Computed values

[GGA-PBEsol] Si5C4Ge (Cm, monoclinic): lattice constant a = 10.80 Å, lattice constant b = 3.135 Å, lattice constant c = 8.047 Å
[GGA-PBEsol] La2Sb (I4/mmm, tetragonal), Sb-site Ge, under +1.6% of biaxial strain in the (001) plane, 25% Ge: lattice constant a = 4.646 Å, lattice constant c = 17.51 Å, mean distance from the doped site to its 9 nearest neighbours = 3.272 Å, change in volume per atom = -1.775 %
[GGA-PBEsol] rock-salt SnP (Fm-3m), Bi substituting for Sn, 1 in 16: lattice constant a = 5.532 Å, mean distance from the doped site to its 6 nearest neighbours = 2.823 Å, change in volume per atom = 0.903 %
[r²SCAN] Mg3Zn2CdO6 (P31m, trigonal), Zn-site Ga, 1 in 6: lattice constant a = 5.755 Å, lattice constant c = 5.247 Å, mean distance from the doped site to its 4 nearest neighbours = 1.866 Å, change in volume per atom = 0.518 %
[GGA-PBEsol] BC2P (Pmm2, orthorhombic): lattice constant a = 2.836 Å, lattice constant b = 2.845 Å, lattice constant c = 4.077 Å, density = 3.321 g/cm³, mean distance to the nearest neighbour = 1.701 Å, mean distance from P to its 4 nearest neighbours = 1.841 Å
[GGA-PBE] CaCd2As2 (P-3m1, trigonal): lattice constant a = 4.452 Å, lattice constant c = 7.228 Å; vs expt.: a = 4.391, c = 7.184 Å
[GGA-PBEsol] MgCdSn2O6 (R3, rhombohedral), Sn-site Ga (site 1 of 2), 1 in 8: lattice constant a = 5.368 Å, lattice constant c = 14.38 Å, mean distance from the doped site to its 6 nearest neighbours = 2.031 Å, change in volume per atom = -1.393 %
[GGA-PBEsol] TiNbInC (P-6m2), Ag substituting for In (next to 6 In and 6 Nb), 1 in 8: lattice constant a = 3.111 Å, lattice constant c = 14.27 Å, mean distance from the doped site to its 12 nearest neighbours = 3.057 Å, change in volume per atom = -0.187 %